[r2SCAN meta-GGA] cadmium strontium iridium oxide (CdSr2IrO5) [Immm]: near-Fermi-level density of states (DOS, window half-width ≈ 0.2 eV) = 0.248 states/eV per atom
[RPA@r²SCAN] manganese aluminum silicide (MnAl2Si) [P63/mmc] (remark: doubtful: it includes the strain energy of another functional's geometry): E_f = -0.3 eV/atom
[r2SCAN meta-GGA] titanium zirconium carbide (Ti3ZrC3) [Cmcm]: crystallographic density Dx = 5.240 g/cm³, ⟨dNN⟩ = 2.134 Å, a-axis lattice constant = 8.992 Å, b lattice parameter = 8.832 Å, lattice parameter c = 4.323 Å, mean distance d_avg of the 3 nearest atoms from the Zr site = 2.261 Å
[DFT (PBEsol)] LiNCO [R3m]: theoretical band-gap energy = 4.7 eV
[r²SCAN+SOC] SnY4SbS2 [P2/m], under biaxial strain of -2.4% in the (010) plane: near-Fermi-level density of states (DOS, window half-width ≈ 0.2 eV) = 0.278 states/eV per atom
[PET-OMat-S (machine-learned potential)] Rh2NiSe6 [C2/m]: B0 = 83 GPa
[r2SCAN meta-GGA] ordered Cd0.2Hg0.8Se0.4Te0.6 [I-4m2]: C44 = 18.00 GPa, isotropic Poisson ratio (VRH) = 0.363, polycrystalline longitudinal elastic wave velocity vl = 2.890 km/s, vt (polycrystal) = 1.339 km/s, Debye temperature from elastic wave velocities = 139.8 K
[DFT (PBEsol)] Co5CuTi6 [Cmmm], +1% biaxial strain in the (100) plane: a-axis lattice constant = 4.120 Å, b lattice parameter = 12.63 Å, lattice parameter c = 5.998 Å, crystallographic density Dx = 6.867 g/cm³, ⟨dNN⟩ = 2.545 Å, shortest Ti–X distance (X in the first shell) = 2.533 Å
[MACE-MPA-0 (machine-learned potential)] iron indium boride (Fe3In2B2) [Cmmm]: minimum optical phonon frequency ω_min at the Γ point (imaginary modes negative) = 68.04 cm-1
[MACE-MPA-0 (machine-learned potential)] In5Ga2BN8 [P3m1]: E_f = 0.0 eV/atom
[HSE06 hybrid DFT] rubidium magnesium hydride (Rb2MgH4) [I4/mmm]: C33 = 31.82 GPa, C44 = 11.20 GPa, isotropic Poisson ratio (VRH) = 0.198, polycrystalline longitudinal elastic wave velocity vl = 3.833 km/s, vt (polycrystal) = 2.352 km/s, Debye temperature from elastic wave velocities = 297.7 K
[DFT (PBEsol)] potassium zirconium oxide (KZr3O6) [Cm]: cell volume per atom = 13 Å³/atom
[HSE06+D3(BJ)] C3H6O [P21/c], at 3 GPa: theoretical Eg^dir = 5.230 eV, hole eff. mass (directional harmonic avg.) = 4.376 m_0
[DFT-LDA] C8H9NOS [P-1], pressure: 1.5 GPa (remark: doubtful): CBM effective mass = 2.81 m_0
[DFT (PBEsol)] Ca3Y intermetallic [P4/nmm]: cell volume per atom = 38 Å³/atom
[DFT-LDA] cesium thallium chloride (Cs2TlCl3) [Immm]: cell volume per atom = 35 Å³/atom
[EAM (force field)] Zr2PdCu [P4/mmm], +1% uniaxial strain along [110] (remark: doubtful: it relaxed to a cell whose proportions differ from the given one's by over 8%): cell volume per atom = 18 Å³/atom
[r2SCAN meta-GGA] scandium carbide (Sc4C) [Cmce], using the Sc4O cell parameters: theoretical band-gap energy = 0.0 eV
[PET-OMat-S (machine-learned potential)] Co2CuAl intermetallic [P4/mmm]: E_f = -0.2 eV/atom
[DFT (PBEsol)] MnNi5In4 intermetallic [P4/mmm]: theoretical band-gap energy = 0.0 eV
[HSE06+BSE] C2H8FN4O4P [Cc], -0.5% [001] uniaxial strain: binding energy of the lowest zero-momentum exciton = 3.007 eV, optical gap (lowest bright exciton) = 4.808 eV, index of refraction at 589 nm (excitons included) = 1.696
[SCAN+rVV10] GeBiS [C2/m], on the lattice of GeSbS: near-Fermi-level density of states (DOS, window half-width ≈ 0.2 eV) = 0.157 states/eV per atom
[r2SCAN meta-GGA] nickel oxide (Ni2O3) [Cmcm] (remark: doubtful): spin polarization ratio near the Fermi energy = -86.85 %
[GFN1-xTB (tight binding)] Ge [C2/m]: cell volume per atom = 25 Å³/atom; vs experimental value: Ge (Fd-3m): volume = 22.63 Å³/atom (diffraction)
[MACE-MPA-0 (machine-learned potential)] MgNi2O3 [C2/m]: B0 = 173 GPa
[DFT (PBEsol)] CuNbO3 [P21/c]: hole eff. mass (directional harmonic avg.) = 2.345 m_0, Hill shear modulus = 51.73 GPa, E_Hill = 142.3 GPa, median optical transition energy = 3.168 eV, isotropic Poisson ratio (VRH) = 0.376
[TM] cesium iron fluoride (Cs2FeF6) [P-3m1], collinear AFM, moments changing sign from one (10-11) plane to the next: largest single-site spin moment (m_max) = 3.257 μB
[r²SCAN+rVV10] Xe [Fmmm]: cell volume per atom = 64 Å³/atom
[r²SCAN+D3(BJ)] ordered Mo0.5W0.5S1.75Te0.25 [P3m1], +1.6% [11-20] uniaxial strain (remark: doubtful: the gap is so narrow that the bands may be inverted): hole eff. mass (directional harmonic avg.) = 1.063 m_0
[DFT (PBEsol)] AuZn5 intermetallic [F-43m]: cell volume per atom = 14 Å³/atom
[SevenNet-l3i5 (machine-learned potential)] Sr2RhZn intermetallic [R3m]: E_f = -0.5 eV/atom
[DFT (PBEsol)] AuIn [Pnma], +2.4% uniaxial strain along [100]: near-Fermi-level density of states (DOS, window half-width ≈ 0.2 eV) = 0.301 states/eV per atom, applied uniaxial stress (σ > 0 for tension) = 1.073 GPa